Computed values

Task: estimate the GGA-PBEsol result for monoclinic ordered MgSnSe1.5Te0.5 (Cm) (on the lattice of Mg2Pb2Se3Te) (remark: doubtful).
Answer: mean clamped-ion dielectric constant 17.18 and isotropically averaged refractive index n(λ → ∞) 4.145

Q: What does r²SCAN give for cubic aluminium arsenide?
A: The cell volume per atom is 22.9 Å³/atom.
In experiments on AlAs (F-43m), the volume is 22.67 Å³/atom (diffraction).

Q: What does PBEsol+SOC give for Cs3AgBr2 (I4/mmm)?
A: The calculated band gap is 1.66 eV.

Task: estimate the HSE06 result for Ba2SrCaO4 (P2/m) (+5.4% shear strain between [100] and [010]).
Answer: calculated band gap 3.57 eV

Q: What does OFR2 give for monoclinic ordered Si1.5Ge0.5C3 (Cm) (+1.5% biaxial strain in the (100) plane)?
A: The calculated band gap is 0.75 eV.

Q: What does HISS give for tetragonal NaBVO4 (I-4) (remark: without LO-TO splitting)?
A: The maximum zone-center phonon frequency (no LO-TO splitting) is 1020 cm⁻¹.

Q: What does HSE06 give for Ta2Ag (P4/nmm)?
A: The enthalpy of formation is 0.13 eV/atom.

Q: What does LDA give for Ca2AlC4 (I4/mmm) (remark: doubtful: it includes the strain energy of another functional's geometry)?
A: The enthalpy of formation is 1.39 eV/atom.